Computed values

Calculations on Ag-doped SnSe (10^17 cm⁻³) grown at 300 °C with an anion share of 1 with VASP (PBEsol with hybrid band edges) yield a log₁₀(p/cm⁻³) of 18.00, a log₁₀ of the solubility C_sol in cm⁻³ of 18.27 and a solute supersaturation Δμ of -0.170 eV.
With a hybrid's calculation of manganese's light (HSE06 ΔSCF on r2SCAN+U's structure, scaled to measurement), we obtain for Ca2MgO6Te [R-3] an E_em(Mn²⁺) of 1.90 eV.
With r2SCAN+rVV10, we obtain for ClIMn [P3m1] an energy of exfoliation of 12.9 meV/Å^2.
With DFT (r2SCAN), we obtain for AcGaIrSn2 [P4/nmm] (spin polarisation off) an E_f of -0.5 eV atom⁻¹.